Experiment gives ZnFe2O4 (Fd-3m) an ordered moment of 4 μB (for Fe, 4.2 K). Experiment gives ZnFe2O4 (spinel, Fd-3m) a saturation magnetisation of 0.276 T (film, nanostructure, sputtered, annealed 300 C in air, nanocrystalline, cation-disordered, field in plane). When spinel ZFO is calculated with r²SCAN, the largest atomic moment is 3.90 μB, the magnetisation is 0.00 T and the lead of parallel spins over the best other order is -34 meV per magnetic atom. As measured, LiCu2O2 (Pnma) has an ordered moment of 0.85 μB (orthorhombic, for Cu, NMR and neutron diffraction). We ran r2SCAN+rVV10 on lithium copper oxide (LiCu2O2) (Pnma, No. 62) and found that its largest atomic moment is 0.61 μB, its magnetisation is 0.00 T and its lead of parallel spins over the best other order is -6 meV per magnetic atom. We ran r²SCAN on huntite-type cerium scandium borate (remark: the magnetic order is undecided) and found that its largest atomic moment is 0.96 μB, its magnetisation is 0.05 T and its lead of parallel spins over the best other order is 0.0 meV per magnetic atom. When Ni2IO6 (C2) is calculated with r2SCAN+U, the largest atomic moment is 1.72 μB and the magnetisation is 0.00 T. When Mn2V3O8 (P63mc) is calculated with r2SCAN+rVV10, the largest atomic moment is 3.82 μB and the lead of parallel spins over the best other order is -20.8 meV per magnetic atom. As measured, Co2MnSn (Fm-3m) has an ordered moment of 3.6 μB (L2_1, for Mn). As measured, Co2MnSn (Fm-3m) has a saturation magnetisation of 0.993 T (298 K, effective magnetisation, includes small anisotropy contribution; 100 nm film, ferromagnetic resonance). When Co2MnSn (Fm-3m) is calculated with r²SCAN, the largest atomic moment is 3.40 μB, the magnetisation is 1.15 T, the size of the spin polarisation at Fermi level is 29 % and the lead of parallel spins over the best other order is 103 meV per magnetic atom. We ran HSE06 on nickel cobalt oxide (Ni4CoO8) (C2/m, No. 12) and found that its largest atomic moment is 1.69 μB and its magnetisation is 0.00 T. When lutetium manganese aluminum germanide (LuMn6AlGe5) (P-6m2, No. 187) is calculated with r²SCAN, the largest atomic moment is 3.15 μB, the magnetisation is 0.00 T, the size of the spin polarisation at Fermi level is 0.00 % and the lead of parallel spins over the best other order is -12 meV per magnetic atom. When alpha-manganese molybdate (C2/m, No. 12) is calculated with r2SCAN+U+rVV10, the largest atomic moment is 4.15 μB, the magnetisation is 0.00 T and the lead of parallel spins over the best other order is -5 meV per magnetic atom. When Mn6SbO12 (R-3) is calculated with r²SCAN, the largest atomic moment is 3.27 μB, the magnetisation is 0.00 T, the size of the spin polarisation at Fermi level is 0.00 % and the lead of parallel spins over the best other order is -10 meV per magnetic atom. When Sr2Fe3Sb(PO4)6 (R3) is calculated with r2SCAN+U+rVV10, the largest atomic moment is 4.07 μB, the magnetisation is 0.13 T and the lead of parallel spins over the best other order is -10 meV per magnetic atom. When intermetallic Y2Fe12Co5 (R-3m, No. 166) is calculated with r²SCAN, the largest atomic moment is 2.86 μB, the magnetisation is 1.80 T, the size of the spin polarisation at Fermi level is 57 % and the lead of parallel spins over the best other order is 121 meV per magnetic atom.